Crystal & Space group & System & experimental value & Theory & Result \\
\hline
Mg2RhAl3 & R-3m & - & - & LAK & density of states within about 0.2 eV of the Fermi energy 0.305 states/eV per atom \\
Nb$_{2}$WTaC$_{4}$ & Cm & - & - & HISS+SOC & density of states within about 0.2 eV of the Fermi energy 0.427 states/eV per atom \\
MgCeSn & I4/mmm & - & - & r2SCAN & density of states within about 0.2 eV of the Fermi energy 1.631 states/eV per atom; spin polarization near E$_{F}$ 82.93 %; G$_{Hill}$ 38.19 GPa; E$_{Hill}$ 92.39 GPa; elastic constant C$_{11}$ 98.55 GPa; elastic constant C$_{12}$ 42.56 GPa \\
Pb$_{5}$Sn$_{3}$ & R3m & - & - & HSE06 & density of states within about 0.2 eV of the Fermi energy 0.165 states/eV per atom; G$_{Hill}$ 15.15 GPa; E$_{Hill}$ 39.43 GPa; elastic constant C$_{11}$ 56.88 GPa; elastic constant C$_{12}$ 23.19 GPa; elastic constant C$_{13}$ 19.37 GPa \\
RhRu$_{2}$Al$_{3}$ & P4/mmm & - & - & r2SCAN & density of states within about 0.2 eV of the Fermi energy 0.571 states/eV per atom; ħω_p (directional average) 6.479 eV; Drude ħω_p (ab-plane component) 6.778 eV; c-axis Drude plasma frequency 5.836 eV; ρ × λ (directional average) 8.147 10⁻¹⁶ Ω m²; ab-plane ρ × λ 7.361 10⁻¹⁶ Ω m² \\
TaVWSi$_{6}$ & Fmm2 & - & - & rSCAN & density of states within about 0.2 eV of the Fermi energy 0.287 states/eV per atom \\
Pb$_{2}$MgCrO$_{6}$ & I4/m & - & - & OFR2 & density of states within about 0.2 eV of the Fermi energy 0.138 states/eV per atom \\
LiMoOsGa & F$\bar{4}$3m & lattice parameters set to LiMoOsAl values & - & mBEEF & density of states within about 0.2 eV of the Fermi energy 0.100 states/eV per atom \\
C15 LaRh$_{2}$ & - & - & - & HSE06 & density of states within about 0.2 eV of the Fermi energy 0.327 states/eV per atom \\
TiPtSe$_{3}$Te & P3m1 & lattice parameters set to HfPtSe$_{3}$Te values & - & vdW-DF2 & density of states within about 0.2 eV of the Fermi energy 0.550 states/eV per atom \\
Pd$_{3}$In & Pm$\bar{3}$m & - & - & r2SCAN & density of states within about 0.2 eV of the Fermi energy 0.738 states/eV per atom; ⟨v$_{F}$⟩ 3.740 10⁵ m/s \\
GaAs & P63/mmc & - & GaAs (F-43m): shear modulus 46.6 GPa, Young's modulus 117 GPa & r2SCAN & density of states within about 0.2 eV of the Fermi energy 0.400 states/eV per atom; G$_{Hill}$ 26.41 GPa; E$_{Hill}$ 71.34 GPa; elastic constant C$_{11}$ 103.2 GPa; elastic constant C$_{12}$ 58.81 GPa; elastic constant C$_{13}$ 69.11 GPa \\
Ga$_{2}$AlAsSb$_{2}$ & I$\bar{4}$m2 & uniaxially strained by -3% along [110] & - & LDA & density of states within about 0.2 eV of the Fermi energy 0.365 states/eV per atom; strain energy E$_{s}$ 6.491 meV per atom; axial stress under uniaxial loading (tensile positive) -3.398 GPa \\
W2GaC & R3m & - & - & r2SCAN & density of states within about 0.2 eV of the Fermi energy 0.585 states/eV per atom; ⟨v$_{F}$⟩ 4.506 10⁵ m/s \\
Ir$_{2}$Ni & P$\bar{3}$m1 & uniaxially strained by -2% along [11$\bar{2}$0] & - & HISS & density of states within about 0.2 eV of the Fermi energy 0.426 states/eV per atom; spin polarization near E$_{F}$ 11.11 %; maximum site-projected spin moment 1.367 μB; strain energy E$_{s}$ 9.469 meV per atom; axial stress under uniaxial loading (tensile positive) -11.82 GPa \\
HfPt$_{3}$Zr$_{4}$N$_{2}$ & Fmmm & - & - & MS-B86bl & density of states within about 0.2 eV of the Fermi energy 0.815 states/eV per atom \\
ordered Sn$_{0.125}$Si$_{0.375}$Ge$_{0.5}$ & P3m1 & under 0.5 GPa & - & r2SCAN & density of states within about 0.2 eV of the Fermi energy 0.074 states/eV per atom \\
HfMoNiSi2 & I-4m2 & - & - & LDA (VWN) & density of states within about 0.2 eV of the Fermi energy 0.735 states/eV per atom \\
YTaAs & I4/mmm & (001) biaxial strain, ε$_{∥}$ = +2.25%, ε$_{⊥}$ = 0 & - & r2SCAN+SOC & density of states within about 0.2 eV of the Fermi energy 0.610 states/eV per atom; strain energy E$_{s}$ 19.15 meV per atom; average in-plane normal stress (+ tensile, − compressive) 6.309 GPa \\
WPtAg & P4/nmm & -2.4% biaxial strain in the (001) plane & - & PBEsol & density of states within about 0.2 eV of the Fermi energy 0.480 states/eV per atom; strain energy E$_{s}$ 23.59 meV per atom; average in-plane normal stress (+ tensile, − compressive) -9.526 GPa \\
AgBi2CoIn2 & No. 22 & - & - & PBEsol & density of states within about 0.2 eV of the Fermi energy 0.626 states/eV per atom; spin polarization near E$_{F}$ -22.63 %; G$_{Hill}$ 24.49 GPa; E$_{Hill}$ 66.28 GPa; maximum site-projected spin moment 0.507 μB; ν$_{H}$ 0.353 \\
IrWO$_{5}$ & Amm2 & - & - & optB88-vdW & density of states within about 0.2 eV of the Fermi energy 0.246 states/eV per atom \\
Ta$_{2}$VCo$_{2}$Mo & C2/m & - & - & optB88-vdW & density of states within about 0.2 eV of the Fermi energy 1.303 states/eV per atom \\
niobium arsenide (NbAs) & P4/nmm & - & - & HSE06 & density of states within about 0.2 eV of the Fermi energy 0.331 states/eV per atom; ⟨v$_{F}$⟩ 4.137 10⁵ m/s \\